First-principles data

RbScBr₃ (No. 194) by r²SCAN+rVV10 => mean atomic volume 30.5 Å3/atom
Ruddlesden-Popper barium orthoplumbate by DD-r²SCANH with spin-orbit coupling => difference between the lowest direct and fundamental band gaps (E_dir − Eg) in DD-r2SCANH 0.72 eV
dicalcium nitride hydride (Ca₂NH) (No. 227) by DFT (r2SCAN) => mean atomic volume 15.9 Å3/atom [measured: volume 16.28 Å³/atom (293 K, diffraction)]
BaB₂Se₆ (No. 64) by HSEsol => mean atomic volume 24.6 Å3/atom [measured: volume 24.85 Å³/atom (diffraction)]
MnNi₂Zn₂ (No. 166) by DFT (r2SCAN) => density 8.28 g/cc, ΔE vs. competing phases 20 meV atom⁻¹, density of states at the Fermi level 0.26 per eV per atom
Li₂Mg₂Mn₃As₄ (No. 121) by hybrid DFT (HSE06) => calculated energy gap 1.77 eV
CsNaZrO₃ (No. 63) by r²SCAN+rVV10 => density 4.73 g/cc, ΔE vs. competing phases 34 meV atom⁻¹, cohesive energy of the solid 5.49 eV per atom
LiCuTe (No. 186) by r²SCAN+rVV10 => ΔE vs. competing phases 34 meV atom⁻¹
caustic soda (NaOH) (No. 198) by DFT (r2SCAN) => total magnetic moment per atom 0.00 μB per atom
NpOF₃ (No. 160) by r²SCAN+D4 (remark: the magnetic order is undecided) => max. atomic moment 1.54 μB, Js 0.29 T, energetic preference for ferromagnetism over the lowest-lying alternative ordering 0.0 meV per magnetic atom
Y₂PdSi₃(202̄1) surface (No. 191) by DFT (r2SCAN) => WF 3.83 eV
NaV₂F₅ (No. 44) by r²SCAN+U => total magnetic moment per atom 0.75 μB per atom